DFT results

trigonal YIn<sub>3</sub>N<sub>4</sub> (space group P3m1) by r2SCAN => volume 15.5 Å³/atom
orthorhombic Cu<sub>3</sub>Te<sub>4</sub>Cl<sub>4</sub> (space group Fddd) by HSE06 => calculated band gap 0.31 eV
Cd6BeNiCr16S32 (space group Cm), (101) surface by r2SCAN (remark: may be polar) => surface energy 0.95 J/m2
tetragonal TiW<sub>2</sub>Ni (space group P4/mmm) by r2SCAN => formation energy -0.16 eV/atom
trigonal Ca<sub>2</sub>Nb<sub>3</sub>W<sub>3</sub>O<sub>18</sub> (space group P-3m1) by r2SCAN => volume 13.4 Å³/atom
orthorhombic TaIrSi (space group Pnma), (210) facet by r2SCAN => surface energy 2.47 J/m2
NdMn2SnSi (space group I4mm), (102) surface by r2SCAN => surface energy 1.14 J/m2
defect pyrochlore NaTaO<sub>3</sub> by r²SCANh => calculated least direct gap 4.40 eV, calculated band gap with spin-orbit coupling 4.03 eV, density 5.98 g/cm³, energy above competing phases 106 meV/atom; vs lab value: NaTaO3 (Pnma): density = 7.127 g/cm³ (single crystal); NaTaO3 (orthorhombic perovskite, Pnma): band gap = 4.0 eV; NaTaO3 (perovskite, Pnma): band gap = 4.0 eV (powder, diffuse reflectance)
orthorhombic NaHgAs (space group Pnma), start: HSE06 by G0W0@HSE06 with spin-orbit coupling => margin of the class by G0W0 0.81 eV, inversion energy by G0W0 (negative if inverted) -0.81 eV, lasting inversion energy by G0W0 -0.81 eV
Nb2ReN3 (space group P-62m) by r2SCAN => calculated band gap 0.00 eV
triclinic Ca<sub>3</sub>(O<sub>3</sub>)(SeO<sub>3</sub>)<sub>3</sub> (space group P1) by r2SCAN => largest atomic moment 0.25 μB, magnetisation 0.00 T
hexagonal ZnMoN<sub>2</sub> (space group P6<sub>3</sub>mc) by HSE06 => calculated band gap 0.55 eV
monoclinic AgAsSe<sub>3</sub> (space group P2<sub>1</sub>/c) by r²SCAN+rVV10 => volume 25.4 Å³/atom
tetragonal GeO<sub>2</sub> (space group I4/m), (110) facet by r2SCAN => surface energy 0.57 J/m2
rhombohedral InMo<sub>2</sub>O<sub>2</sub> (space group R-3m) by r2SCAN => net magnetic moment 0.00 μB/atom
PbYbSnTe3 (space group P3m1) by r²SCAN+rVV10 => calculated band gap 0.20 eV
CrVO4 (space group Pmn21) by r²SCAN+U => largest atomic moment 2.35 μB, magnetisation 0.59 T, lead of parallel spins over the best other order 6 meV per magnetic atom; vs lab value: CrVO4 (CrVO4 type, Cmcm): ordered moment = 2.1 μB (for Cr, neutron diffraction)
orthorhombic Ag<sub>2</sub>TaNbTe<sub>5</sub> (space group Fmmm) by r²SCAN+rVV10 => formation energy -0.07 eV/atom
monoclinic CaHg<sub>2</sub>O<sub>3</sub> (space group C2) by r2SCAN => formation energy -1.41 eV/atom
monoclinic CuGa<sub>2</sub>RhS<sub>5</sub> (space group Cm) by r²SCAN+rVV10 => calculated band gap 0.81 eV
kalsilite-type KFeSiO<sub>4</sub>, start: r²SCAN by spin-polarised G0W0@r²SCAN (with r²SCAN+U's spin-orbit coupling added) => band gap by G0W0 from r2SCAN with spin-orbit coupling 5.27 eV, splitting of the conduction edge between the spins by G0W0 from r2SCAN with spin-orbit coupling 0.00 eV, margin from the conduction edge up to the lowest empty d level by G0W0 from r2SCAN with spin-orbit coupling 0.00 eV
triclinic Bi<sub>4</sub>Fe<sub>2</sub>O<sub>9</sub> (space group P1) by r²SCAN+rVV10 => gain of a non-collinear order over the lowest collinear one 15.3 meV per magnetic atom, gain of a non-collinear order with the crystal held 8.5 meV per magnetic atom, gain of a non-coplanar order over the lowest flat or collinear one 0.9 meV per magnetic atom, gain of the lowest order found, collinear or not, over the try's own 15.3 meV per magnetic atom, angle between the nearest spins that lie on no one line 125 °, net moment per magnetic atom with spins free to turn 0.00 μB
orthorhombic BaCo<sub>2</sub>O<sub>4</sub> (space group Cmc2<sub>1</sub>) by HSE06 => calculated band gap 2.85 eV
tetragonal Sc<sub>4</sub>RuIrCuCd (space group P4/mmm) by r²SCAN+rVV10 => formation energy -0.58 eV/atom
monoclinic Cd<sub>3</sub>SeS<sub>2</sub> (space group Cc), (33-1) facet by r²SCAN+rVV10 => surface energy 0.54 J/m2
orthorhombic Na<sub>2</sub>IrO<sub>4</sub> (space group Pbca) by HSE06 => formation energy -1.01 eV/atom
tetragonal Zn<sub>2</sub>NiPtS<sub>4</sub> (space group P4<sub>2</sub>nm) by r²SCAN+rVV10 => volume 18.5 Å³/atom
triclinic ZrN<sub>2</sub>O<sub>5</sub> (space group P-1) by r²SCAN+rVV10 => volume 12.6 Å³/atom
triclinic LaWO<sub>5</sub> (space group P1) by r²SCAN+rVV10 => volume 12.7 Å³/atom
double perovskite LiLa<sub>2</sub>TaO<sub>6</sub>, start: HSE06 by GW (G0W0@HSE06) => calculated band gap 6.61 eV
monoclinic GeBO<sub>3</sub> (space group C2) by r2SCAN => volume 15.5 Å³/atom
Cu2P2O7 (space group P-1) by r²SCAN+rVV10 => formation energy -1.84 eV/atom